Computed values

## CrSnF6 (R-3), lattice parameters set to CuSnF6 values
DFT (PBEsol) results
computed VBM–CBM gap: 0.00 eV

## CuInAl (F-43m)
SCAN results
electronic density of states near the Fermi level (within about 0.2 eV): 0.272 states/eV per atom
mean Fermi speed: 12.60 10⁵ m/s

## W3MoGeSi7 (Cm)
DFT (PBEsol) results
electronic density of states near the Fermi level (within about 0.4 eV): 0.142 states/eV per atom

## CaBe2Ge2-type LaIr2Si2
DFT (PBEsol) results
computed VBM–CBM gap: 0.00 eV
observed: band gap = 0 eV (a metal, no gap)

## H4NF (P63mc), -1% biaxial strain in the (0001) plane
DFT (r2SCAN) results
lowest zone-center optical phonon frequency (negative if imaginary): 55.98 cm⁻¹
⟨ε_∞⟩: 1.744
isotropically averaged refractive index n(λ → ∞): 1.321
double refraction (n_e − n_o): 0.002
observed: unstrained H4NF (solid, P63mc): refractive index = 1.315 (at 589 nm)

## CdZnSSe (P3m1), under 4 GPa pressure
PBE0 results
computed VBM–CBM gap: 2.49 eV
observed: Cd0.5Zn0.5S0.5Se0.5 (wurtzite, P63mc): band gap = 2.45 eV (film, 300 K, optical transmission)

## ScTaC2 (P63/mmc), (11-20)-plane biaxial strain: -1%
PET-OMat-S (machine-learned potential) results
mean atomic volume: 11.7 Å³/atom

## As3SbSeTe5 (Cm)
DFT (PBEsol) results
average As-site bond length (6 nearest neighbors): 2.899 Å

## hafnium silicate (F-43m), under 1.5 GPa pressure
B3LYP results
computed E_g (direct): 6.628 eV

## Nb3WO8 (Cmmm), under 6 GPa pressure
DFT (r2SCAN) results
lattice parameter along the a axis: 6.947 Å
lattice parameter b: 6.980 Å
unit-cell parameter c: 5.638 Å
calculated density: 7.173 g/cm3
avg. NN distance r_NN: 1.979 Å

## CoFe (Cmmm), (001)-plane biaxial strain: -2%
DFT (PBE) results
mean atomic volume: 11.1 Å³/atom
observed: unstrained CoFe (Pm-3m): volume = 11.66 Å³/atom (diffraction)

## KMgScN2 (P-4m2), +2.4% uniaxial strain along [001]
DFT (PBEsol) results
mean ε_trans: -0.103 %